DFT results

According to PBEsol, As2Ir2K in #139 has a ρ(300 K) of 32.0 micro-ohm cm.
At the r²SCAN level, CaGeNNi in #129 shows a ρ(300 K) of 30.2 micro-ohm cm.
According to r²SCAN, Cu3Pd4Zn in #229 has a ρ(300 K) of 2.8 micro-ohm cm.
At the PBEsol level, AlLaSi in #194 shows a ρ(300 K) of 28.9 micro-ohm cm.
At the PBEsol level, Cu2NaP2 in #139 shows a ρ(300 K) of 10.2 micro-ohm cm.
At the r²SCAN level, MgIr2Si in Fm-3m shows a ρ(300 K) of 6.2 micro-ohm cm.
According to r²SCAN, L12 Pt3Y in #221 has a ρ(300 K) of 14.4 micro-ohm cm.
According to r²SCAN, SrPtAl4Si2 in P4/mmm has a ρ(300 K) of 29.4 micro-ohm cm.
According to r²SCAN, CaNi2Zn3 in P6/mmm has a ρ(300 K) of 11.5 micro-ohm cm.
At the r²SCAN level, Pd3Ti in #139 shows a ρ(300 K) of 11.3 micro-ohm cm.
According to PBEsol, BaLaN4Os2 in #123 has a ρ(300 K) of 9.2 micro-ohm cm.
At the r²SCAN level, LiNiZnSi in F-43m shows a ρ(300 K) of 8.1 micro-ohm cm.
At the PBEsol level, AuCu3-type Tl3Y in #221 shows a ρ(300 K) of 16.0 micro-ohm cm.
According to r²SCAN, CsRhGe in P4/nmm has a ρ(300 K) of 70.3 micro-ohm cm.
According to r²SCAN, HLiPt3Zn2 in #123 has a ρ(300 K) of 4.2 micro-ohm cm.
According to r²SCAN, Ga3Ti2 in #83 has a ρ(300 K) of 26.7 micro-ohm cm.
According to PBEsol, LuAuSi in P-6m2 has a ρ(300 K) of 62.4 micro-ohm cm.
At the r²SCAN level, Al5CoSc in #123 shows a ρ(300 K) of 10.8 micro-ohm cm.
At the r²SCAN level, RbPd2As2 in C2/m shows a ρ(300 K) of 51.3 micro-ohm cm.
At the r²SCAN level, PoSnTh in #139 shows a ρ(300 K) of 28.6 micro-ohm cm.
According to r²SCAN, Au2Li2NaPd in #123 has a ρ(300 K) of 5.6 micro-ohm cm.
At the r²SCAN level, Cu2GaSr in #166 shows a ρ(300 K) of 14.3 micro-ohm cm.
At the r²SCAN level, MgPtRhSc in #216 shows a ρ(300 K) of 8.1 micro-ohm cm.
According to r²SCAN, H2RhY2 in #139 has a ρ(300 K) of 11.6 micro-ohm cm.
According to r²SCAN, CaSiZn in #194 has a ρ(300 K) of 79.7 micro-ohm cm.
At the PBEsol level, PRuTi in #189 shows a ρ(300 K) of 213.6 micro-ohm cm.
At the PBEsol level, epsilon-FeSi-type NiSi shows a ρ(300 K) of 33.7 micro-ohm cm. In experiments on NiSi (Pnma), the resistivity is 14 μΩ cm.
According to r²SCAN, In2MgNi3 in #191 has a ρ(300 K) of 11.9 micro-ohm cm.
According to PBEsol, 1T-TiTe2 in P-3m1 has a ρ(300 K) of 42.3 micro-ohm cm. When TiTe2 (P-3m1) is measured, the resistivity is 439 μΩ cm (single crystal, 295 K).
According to r²SCAN, GaGeTe2Zr2 in #115 has a ρ(300 K) of 24.0 micro-ohm cm.
According to PBEsol, ClLi3NNi in #44 has a ρ(300 K) of 4.3 micro-ohm cm.
According to PBEsol, CaMg2Pt in #63 has a ρ(300 K) of 12.7 micro-ohm cm.